Computed values

Task: estimate the r2SCAN+D3(BJ) result for Al3As2Sb [Imm2, orthorhombic] (under biaxial strain of +2% in the (001) plane).
Answer: strain energy per atom 6.182 meV/atom and mean biaxial stress (tension positive) 2.015 GPa

In the lab, GaN (P63mc) shows an electronic permittivity of 5.35.
Q: What does PBE give for GaN?
A: The wavenumber of the lowest-lying optical phonon at the Brillouin zone centre (negative if imaginary) is 136.0 cm^-1 and the relative permittivity εr (electronic contribution, averaged over directions) is 5.972.

Measurements on unstrained NaOH (P21/m) find a volume of 10.98 Å³/atom (diffraction).
Task: estimate the r²SCAN result for monoclinic NaOH (under biaxial strain of +1% in the (001) plane).
Answer: average volume per atom 10.6 A^3/atom

When HgTe (F-43m) is measured, the shear modulus is 14.7 GPa, the Young's modulus is 39.4 GPa (290 K, Hill average from single-crystal stiffnesses), the Poisson's ratio is 0.35 (290 K, Hill average from single-crystal stiffnesses) and the longitudinal speed of sound is 2.76 km/s (298 K).
Task: estimate the PET-OMat-S (machine-learned potential) result for coloradoite (HgTe).
Answer: Hill shear modulus 17.59 GPa, E_Hill 45.34 GPa, relative energy E_rel (reference: P3221 structure) -45.99 meV/atom, Voigt-Reuss-Hill Poisson ratio ν_VRH 0.289, longitudinal sound velocity vl (polycrystalline) 2.839 km s⁻¹ and speed of sound (shear waves, polycrystal) 1.547 km s⁻¹

Q: What does PBE+D3(BJ) give for InGa3N3Sb [Pmm2, orthorhombic] (+1.6% uniaxial deformation along [100])?
A: The density of electronic states g(E) within roughly 0.2 eV on either side of the Fermi level is 0.135 states/eV per atom.

Q: What does HSE06 give for Sc2ZnSnO6 [P-6m2, hexagonal] (pressurized to 4 GPa)?
A: The calculated minimum vertical band gap is 1.854 eV.

Task: estimate the revTPSS result for WPtS2Se2 [C2/m, monoclinic].
Answer: density of electronic states g(E) within roughly 0.2 eV on either side of the Fermi level 0.445 states/eV per atom

Q: What does PET-OMat-S (machine-learned potential) give for HfSi2O6 [C222, orthorhombic] (under biaxial strain of -1.6% in the (100) plane)?
A: The strain energy per atom is 3.873 meV/atom and the mean biaxial stress (tension positive) is -2.241 GPa.